Simulation summary

compound & space group & system & method & remark & result & experiment \\
\hline
FrRbK2Cl4 & P2/m & on the lattice of CsRbK2Cl4 & DFT (r2SCAN) & - & computed minimum direct band gap 5.335 eV & - \\
C$_{10}$H$_{10}$Au$_2$Cl$_2$N$_2$Se$_2$ & P-1, triclinic & - & DFT (LDA) & - & computed minimum direct band gap 1.969 eV & - \\
La$_2$SSe$_2$ & C2/m, monoclinic & - & GW (G₀W₀@r2SCAN) & - & computed minimum direct band gap 3.164 eV & - \\
CaF$_6$LiLu & P3, trigonal & - & RS-DDH & - & computed minimum direct band gap 12.47 eV & - \\
LaYAl2O6 & Imm2 & at 3 GPa & vdW-DF-cx & - & computed minimum direct band gap 4.096 eV & - \\
CaGe$_2$O$_7$Ti & C2, monoclinic & - & DFT-PBEsol & - & computed minimum direct band gap 3.244 eV & - \\
ordered Cd$_{0.25}$Hg$_{0.75}$S & R3m, rhombohedral & -1.2% uniaxial strain parallel to [11-20] & DFT (r2SCAN) & doubtful: the gap is so narrow that the bands may be crossed or inverted & computed minimum direct band gap 0.073 eV & - \\
ordered Hf$_{0.5}$Ti$_{0.5}$S$_{0.5}$Se$_{1.5}$ & Pm, monoclinic & strained +1.5% in shear between [010] and [100] & HSE06+D3(BJ) & - & computed minimum direct band gap 0.743 eV & - \\
BiLaRb$_2$S$_4$ & P2/m, monoclinic & under 1 GPa & sX-LDA & - & computed minimum direct band gap 2.543 eV & - \\
wurtzite-stannite copper zinc germanium sulfide & Pmn2$_1$, orthorhombic & +1.6% uniaxial strain parallel to [010] & DFT (LDA) & - & computed minimum direct band gap 0.492 eV & unstrained Cu2ZnGeS4 (Pmn21): smallest direct gap = 2.38 eV (300 K, electrolyte electroreflectance) \\
ordered Cu$_2$ZnSi$_{0.5}$Ge$_{0.5}$S$_4$ & C2, monoclinic & uniaxial [010] strain of +3%, laterally clamped & hybrid DFT (HSE06) & - & computed minimum direct band gap 2.235 eV & - \\
wurtz-stannite AgCd$_2$GaS$_4$ & - & biaxially strained by -1.5% in the (001) plane & DD-RSH-CAM & - & computed minimum direct band gap 2.608 eV & unstrained AgCd2GaS4 (Pmn21): band gap = 2.15 eV (300 K) \\
magnesium telluride (MgTe) & P4$_2$/mnm, tetragonal & -0.5% uniaxial strain parallel to [100] & RS-DDH & - & computed minimum direct band gap 3.578 eV; median optical excitation energy 6.175 eV & unstrained MgTe (F-43m): band gap = 3.6 eV \\
Ga5C3N & P63mc & on the lattice of Al5C3N & r2SCANh & - & computed minimum direct band gap 1.635 eV & - \\
AsBrSr$_2$ & R-3m, rhombohedral & in the unit cell of Sr$_2$AsCl & hybrid DFT (HSE06) & - & computed minimum direct band gap 2.204 eV; harmonic average of the effective mass of holes over crystal directions 0.625 mₑ; shear modulus (VRH average) 21.42 GPa; VRH-averaged elastic modulus E 53.76 GPa; second-order elastic constant C$_{11}$ 72.17 GPa; second-order elastic constant C$_{12}$ 22.51 GPa & - \\
CaAt2 & P-3m1 & - & DFT (LDA) & - & computed minimum direct band gap 2.784 eV & - \\